{"compound": "C6H8O4Zn", "space_group": "P-1", "observed": "volume 9.64 Å³/atom (120 K, diffraction)", "method": "r2SCAN+rVV10", "volume [Å³ per atom]": 9.1}
{"compound": "TlFeMo2O8", "space_group": "P-3m1", "method": "r2SCAN+U", "volume [Å³ per atom]": 17.3}
{"compound": "Ni2GaGe", "space_group": "P21", "method": "r2SCAN meta-GGA", "volume [Å³ per atom]": 12.4}
{"compound": "V4Mo5", "space_group": "C2/m", "method": "r2SCAN meta-GGA", "volume [Å³ per atom]": 14.5}
{"compound": "RbGa2I8", "space_group": "C2/m", "method": "r2SCAN+rVV10", "volume [Å³ per atom]": 50.1}
{"compound": "Ti2V3Mn", "space_group": "R-3m", "method": "r2SCAN meta-GGA", "volume [Å³ per atom]": 14.2}
{"compound": "Sr2AgAuBi2", "space_group": "P-6m2", "method": "r2SCAN+rVV10", "volume [Å³ per atom]": 29.4}
{"compound": "Zr8C2O", "space_group": "C2/m", "method": "r2SCAN meta-GGA", "volume [Å³ per atom]": 18.1}
{"compound": "Ti6RhPd5", "space_group": "Immm", "method": "r2SCAN meta-GGA", "volume [Å³ per atom]": 15.3}
{"compound": "MgCd5As2Cl6", "space_group": "P-3m1", "method": "r2SCAN+rVV10", "volume [Å³ per atom]": 25.8}
{"compound": "CsDy2Cu3S5", "space_group": "Cmcm", "observed": "volume 21.55 Å³/atom (diffraction)", "method": "r2SCAN meta-GGA", "volume [Å³ per atom]": 21.1}
{"compound": "ScP2O7", "space_group": "P21", "method": "r2SCAN meta-GGA", "volume [Å³ per atom]": 14.9}
{"compound": "Sc2Pt2Sn", "space_group": "C2/c", "method": "r2SCAN meta-GGA", "volume [Å³ per atom]": 19.2}
{"compound": "MgCr2Pt9", "space_group": "P4/mmm", "method": "r2SCAN meta-GGA", "volume [Å³ per atom]": 14.9}
{"compound": "Sc3Pt3Al2", "space_group": "P63/mcm", "method": "r2SCAN meta-GGA", "volume [Å³ per atom]": 17.8}
{"compound": "Ag9Zn2Ga", "space_group": "P4/mmm", "method": "r2SCAN meta-GGA", "volume [Å³ per atom]": 16.6}
{"compound": "C14H14Cu2I2N4", "space_group": "C2/c", "method": "r2SCAN+rVV10", "volume [Å³ per atom]": 11.8}
{"compound": "CuAg12Au5", "space_group": "C2/m", "method": "r2SCAN meta-GGA", "volume [Å³ per atom]": 17.0}
{"compound": "K2CuUCl8", "space_group": "P2/m", "method": "r2SCAN+U", "volume [Å³ per atom]": 32.5}
{"compound": "LiInGaI3", "space_group": "P21/m", "method": "r2SCAN+rVV10", "volume [Å³ per atom]": 35.9}
{"compound": "NiPd9Cu2", "space_group": "P4/mmm", "method": "r2SCAN meta-GGA", "volume [Å³ per atom]": 14.1}
{"compound": "CsK2OsO4", "space_group": "I-4m2", "method": "r2SCAN meta-GGA", "volume [Å³ per atom]": 19.9}
{"compound": "Ti2Pd9Ag", "space_group": "P4/mmm", "method": "r2SCAN meta-GGA", "volume [Å³ per atom]": 15.0}
{"compound": "Y3Mg4", "space_group": "P63/m", "method": "r2SCAN meta-GGA", "volume [Å³ per atom]": 27.4}